When Ta8Nb3 intermetallic (C2/m) ((001) plane strained biaxially by -2%) is calculated with SevenNet-l3i5 (machine-learned potential), the volume is 18.2 Å³/atom.

When MoNb2S2Se4 (P3m1) is calculated with rev-vdW-DF2, the volume is 21.1 Å³/atom.

When ordered Cd0.75Hg0.25Se (Pm) is calculated with PET-MAD-S 1.6 (machine-learned potential), the volume is 29.1 Å³/atom.

We ran PBEsol on the gallium aluminum nitride Ga5Al2N7 (Imm2) (Imm2-ordered, unlike-pair fraction 48%) and found that its volume is 11.1 Å³/atom.

When Mg2AsP7 (P1) (-1% uniaxial strain along [001]) is calculated with PET-OMAD-S (machine-learned potential), the volume is 19.6 Å³/atom.

When Zn2GeO4 (R-3) is calculated with PBEsol, the volume is 13.3 Å³/atom. Experimentally, it has a volume of 13.41 Å³/atom (diffraction).

We ran r²SCAN on CuAl intermetallic (Pm-3m) and found that its volume is 12.9 Å³/atom. In experiments on CuAl (C2/m), the volume is 14.03 Å³/atom (diffraction).

We ran PET-OMat-S (machine-learned potential) on CaKSbBr2Cl4 (C2) and found that its volume is 35.1 Å³/atom.

When ordered BaGeAs0.5P1.5 (C2) (-0.8% uniaxial deformation along [001]) is calculated with vdW-DF-C09, the volume is 25.9 Å³/atom.

We ran PBEsol on ordered InSb0.2As0.8 (I4/mmm) and found that its volume is 23.6 Å³/atom.

When Pb2CuInO3S (P4/nmm) is calculated with PBEsol, the volume is 16.0 Å³/atom.

We ran HSE06 on PbSn2Se3 (Immm) (+1.5% biaxial strain in the (001) plane) and found that its volume is 28.5 Å³/atom.

When the titanium platinum silicide TiPtSi2 (Pmmm) (-3% uniaxial deformation along [010]) is calculated with PBEsol, the volume is 13.9 Å³/atom.

We ran r²SCAN on Ba2IrAl intermetallic (R3m) and found that its volume is 37.3 Å³/atom.

We ran PET-MAD-S 1.6 (machine-learned potential) on La8Hg2Ag intermetallic (C2/m) (remark: doubtful: it relaxed to a cell whose proportions differ from the given one's by over 8%) and found that its volume is 31.9 Å³/atom.

When the platinum palladium nickel germanide PtPd2NiGe4 (Pm) (+3% uniaxial deformation along [001]) is calculated with PBEsol, the volume is 15.4 Å³/atom.